Computed values

1. PdV5 (No. 12), (100) facet, 4.4-Å-thick slab: PBEsol magnetic moment per atom 0.70 μB per atom
2. Zn2AgTi (No. 123): PBEsol N(E) within ~0.4 eV of E_F 0.765 states/eV per atom
3. AuAgTa16 (No. 12): PET-OMat-S (machine-learned potential) modulus of rigidity (Hill average) 54.50 GPa, Young's modulus E in the Hill approximation 148.9 GPa, maximum phonon frequency at Γ (simulation cell) 166.8 cm⁻¹, ΔH_mix relative to Ta8Au (I4/mmm) and Ta8Ag (I4/mmm) -1.154 meV per atom, polycrystalline Poisson's ratio ν (Hill average) 0.366, longitudinal wave speed c_L in a polycrystal 3.981 km/s
4. TlLaSeTe (No. 160), (11-20) facet, 11.2-Å-thick slab: HSE06 calculated VBM–CBM gap 1.74 eV
5. NbWMoCo5 (Amm2), neutral Nb vacancy, 32-atom cell, from the pure elements: PBEsol formation energy E_f 3.02 eV
6. Mo13Ti13SiC25 (No. 146): HISS N(E) within ~0.4 eV of E_F 0.054 states/eV per atom
7. 3R-CuLaO2, platinum incorporated on the copper sublattice, 1/8 substitution: HSE06 total spin moment m_s of the cell 1 Bohr magnetons, maximum local spin moment 0.684 Bohr magnetons
8. B1 PbSe, sodium incorporated on the lead sublattice, Na doping level: 12.5%: r²SCAN+rVV10 calculated widest gap in the density of states around E_F 0.400 eV, calculated HOMO-LUMO energy gap ΔE_HL 0.000 eV [experiment: undoped PbSe (Fm-3m): band gap 0.27 eV (powder, diffuse reflectance)]